First-principles data

compound & symmetry & case & method & remark & result & experimental value \\
\hline
tetragonal BaCu2As2 & P4/nmm, #129 & - & r2SCAN meta-GGA & - & volume 19.9 A^3/atom & - \\
tetragonal Hf3ZrO8 & P-4m2, #115 & - & DFT-LDA & - & computed band gap 4.25 eV & - \\
monoclinic MgIn2Se2Te2 & C2, #5 & - & r2SCAN meta-GGA & doubtful & orientationally averaged effective hole mass (harmonic average) 0.327 m₀ & - \\
tetragonal CsRbOsCl4Br2 & I-4m2, #119 & - & DFT (PBEsol) & - & ΔEf -1.20 eV/atom & - \\
orthorhombic Li2PbI4 & Imma, #74 & - & HSE06 hybrid DFT & - & volume 36.0 A^3/atom & - \\
orthorhombic Ag5Pt4Ni & Pmmm, #47 & - & DFT (PBEsol) & - & ΔEf 0.11 eV/atom & - \\
triclinic NiMn2NbO6 & P1, #1 & - & DFT (PBEsol) & - & elastic Debye temperature θD 481.3 K & - \\
trigonal TiWS2Se2 & P-3m1, #164 & - & r2SCAN+rVV10 & - & ρ 6.375 g cm⁻³; mean nearest-neighbor separation 2.481 Å; a 3.370 Å; length of lattice vector c 12.02 Å; ⟨dNN⟩ (W site, 6-fold coordination) 2.547 Å & - \\
trigonal CrV2WN4 & P3m1, #156 & P3m1 ordering, 9% unlike pairs & RPA@r2SCAN & - & total energy with respect to the P-6m2 configuration with 18% unlike-atom pairs 8.716 meV atom⁻¹ & - \\
tetragonal TaF5 & P4/n, #85 & constrained to the VF5 lattice & r2SCAN+D3(BJ) & - & computed band gap 6.29 eV & - \\
LiH3N3C3Se3Cl & R3m & at 4 GPa & HSE06+D3 & - & computed lowest direct bandgap 2.120 eV & - \\
C4Br6 & C2/m & - & HSE06+D3(BJ) & doubtful: it includes the strain energy of another functional's geometry & ΔEf 0.28 eV/atom & - \\
SrCd2Sn2 & P21/m & - & r2SCAN+SOC & - & volume 28.2 A^3/atom & - \\
hexagonal CuFeO2 & P6_3/mmc, #194 & AFM ↑↑↓↓ & DFT (PBEsol) & - & computed band gap 0.00 eV & CuFeO2 (R-3m): optical gap = 1.47 eV (at an unstated temperature) \\
tetragonal Ir4ZnGa3 & P4/mmm, #123 & - & HSE06 hybrid DFT & - & electronic DOS in a window of about ±0.2 eV centered on the Fermi energy 0.107 states/eV per atom & - \\
tetragonal SrMnAl6 & P4/mmm, #123 & - & PBEsol+DMFT & - & maximum PM-phase persistent d-shell moment 2.406 μ_B; largest instantaneous d-shell magnetic moment 2.770 μ_B & - \\
rhombohedral NbAl5 & R32, #155 & - & DFT-LDA & - & electronic DOS in a window of about ±0.2 eV centered on the Fermi energy 0.240 states/eV per atom & - \\
rhombohedral NaUO4 & R-3m, #166 & - & DFT (PBEsol) & - & electronic DOS in a window of about ±0.2 eV centered on the Fermi energy 0.393 states/eV per atom & - \\
orthorhombic Ni3S2 & Cmcm, #63 & - & r2SCAN meta-GGA & - & ρ 6.642 g cm⁻³; mean nearest-neighbor separation 2.280 Å; a 3.206 Å; b 11.05 Å; length of lattice vector c 6.780 Å; average distance from the S site to its first coordination shell 2.356 Å & Ni3S2 (heazlewoodite, R32): density = 5.82 g/cm³ (directly measured, natural mineral) \\
hexagonal TiWInC & P6_3mc, #186 & - & DFT (PBEsol) & - & lowest ω_opt(Γ) (< 0 if imaginary) 61.63 1/cm & - \\
cubic perovskite SrNiO3 & - & - & AM05+U & doubtful & max. atomic spin moment ms 1.099 μ_B & - \\
Cs4Cu2PBi & Amm2 & - & MACE-MPA-0 (machine-learned potential) & - & lowest ω_opt(Γ) (< 0 if imaginary) 30.58 1/cm & - \\
wurtsalt ZnZrN2 & P3m1 & - & r2SCAN meta-GGA & - & a 3.279 Å; length of lattice vector c 5.275 Å; ρ 6.242 g cm⁻³; mean nearest-neighbor separation 2.035 Å & - \\
rhombohedral SrHfS3 & R-3, #148 & - & TASK & - & orientationally averaged effective hole mass (harmonic average) 0.732 m₀; median optical transition energy E_med 7.142 eV & - \\